Simulation summary

With HISS, we obtain for VOF (P41212) a max. atomic spin moment m<sub>s</sub> of 1.646 μB.

Calculations on neutral Va<sub>Ga</sub> (5-fold site) in Ga<sub>3</sub>AuBa<sub>2</sub>Ge<sub>4</sub> (P-4m2) (40-atom cell, chemical potentials of the pure elements) with DFT-HSE06 (remark: doubtful: it includes the strain energy of another functional's geometry) yield a defect formation energy of 1.2 eV.

Calculations on Te<sub>Se</sub> in germanium(IV) selenide (GeSe<sub>2</sub>) (C2/m) (1 out of 24) with DFT (LDA) (remark: doubtful: it includes the strain energy of another functional's geometry) yield a substitution energy of 0.4 eV.

With DFT-r2SCAN, we obtain for Ga<sub>Al</sub> in Al<sub>2</sub>Pt<sub>7</sub>CaBa<sub>2</sub> (C2/m) (1 out of 6) a density of electronic states g(E) within roughly 0.4 eV on either side of the Fermi level of 0.363 states/eV per atom.

With TM, we obtain for neutral Va<sub>B</sub> in MnTaB<sub>4</sub> (P6/mmm) (48-atom cell, chemical potentials of the pure elements) (remark: doubtful: it includes the strain energy of another functional's geometry) a defect formation energy of 1.0 eV.

With DFT-PBEsol, we obtain for the (010) surface of Y2Rh2Zn (Immm) (8.7 Å film) a density of electronic states g(E) within roughly 0.2 eV on either side of the Fermi level of 0.588 states/eV per atom.

With r2SCAN+SOC, we obtain for Ga<sub>2</sub>Os<sub>2</sub>LaC (P4/mmm) a density of electronic states g(E) within roughly 0.4 eV on either side of the Fermi level of 0.469 states/eV per atom.

Calculations on Zr<sub>Ti</sub> in TiHfN<sub>2</sub>O (I4mm) (1 out of 5) with DFT-r2SCAN yield a substitution energy of -0.5 eV.

With PET-MAD-S 1.6 (machine-learned potential), we obtain for a (100) slab of ZnBeGe<sub>2</sub>As<sub>4</sub> (I-42m) (thickness t = 13.8 Å) a surface energy γ of 1.1 J m-2.

Experiment gives Mg0.2Zn0.8O (wurtzite, P63mc) a band gap of 3.58 eV (film, 300 K, UV-Vis transmittance and reflectance). Calculations on Al<sub>Zn</sub> (site 1 of 2) in Zn<sub>4</sub>MgO<sub>5</sub> (Immm) (1 out of 20) with optB88-vdW yield a calculated widest DOS gap near the Fermi level E<sub>F</sub> of 1.390 eV and a calculated energy gap between occupied and unoccupied states of 0.000 eV.

Calculations on Sn2PtSe6 (C2/m) with vdW-DF2 yield a calculated electronic band gap of 0.5 eV.

Calculations on a (110) slab of CuPdYLa (F-43m) (thickness t = 5.0 Å) with DFT-r2SCAN yield a calculated electronic band gap of 0.0 eV.

Calculations on Hg substituting for Al in Pt2PdAl (P4/mbm) (1 in 8) with DFT (LDA) yield a density of electronic states g(E) within roughly 0.4 eV on either side of the Fermi level of 0.593 states/eV per atom.

With DFT-HSE06, we obtain for monoclinic lanthanum orthotantalate (P2<sub>1</sub>/c) (remark: doubtful: it includes the strain energy of another functional's geometry) a formation energy of -3.4 eV/atom.

Calculations on neutral Va<sub>Fe</sub> in Ni<sub>6</sub>RhFe (P4/mmm) (32-atom simulation cell) with r2SCAN+rVV10 yield a density of electronic states g(E) within roughly 0.4 eV on either side of the Fermi level of 0.967 states/eV per atom, a spin polarisation near the Fermi level of -68.17 %, a total spin magnetic moment of the cell of 32.2 μB and a max. atomic spin moment m<sub>s</sub> of 3.219 μB.

With DFT-r2SCAN, we obtain for CaSrAs<sub>2</sub>P<sub>4</sub> (P1) a m<sub>e</sub>* of 0.35 m_e.